Simulation summary

With r2SCAN, we obtain for SrPdF6 [Fm-3m] ((001) plane strained biaxially by +2%) a volume of 20.6 Å³ per atom.

Calculations on Li2PtH4 [I4/mmm] with r2SCAN yield a volume of 9.3 Å³ per atom.

Calculations on cubic perovskite BaMoO3 (under uniaxial strain of -3% in the [111] direction) with LAK yield a volume of 13.5 Å³ per atom.

With rev-vdW-DF2, we obtain for TaNb5N6 [P-62m] a volume of 10.6 Å³ per atom.

With LDA, we obtain for PbSe [R-3m] (remark: doubtful: it relaxed to a cell whose proportions differ from the given one's by over 8%) a volume of 29.0 Å³ per atom. In experiments on PbSe (Fm-3m), the volume is 28.45 Å³/atom (120 K, diffraction).

With PBEsol, we obtain for Ba3La [P-6m2] a volume of 49.2 Å³ per atom.

With rVV10, we obtain for HfZrS2Se2 [C2/m] a volume of 24.6 Å³ per atom.

Calculations on Zr3RhCu2Al3 [P-62m] with MACE-MPA-0 (machine-learned potential) yield a volume of 17.2 Å³ per atom.

Calculations on Mg2Pd2Al [C2/m] with MACE-MPA-0 (machine-learned potential) yield a volume of 17.7 Å³ per atom.

With MS2, we obtain for GaAl2P2Sb [I-4m2] ((001) plane strained biaxially by +1%) a volume of 23.3 Å³ per atom.

With r2SCAN, we obtain for lutetium oxide [Pnma] a volume of 11.9 Å³ per atom. Experimentally, Lu2O3 (I213) has a volume of 13.94 Å³/atom (diffraction).

With PBEsol, we obtain for HfWGa4 [F-43m] a volume of 15.4 Å³ per atom.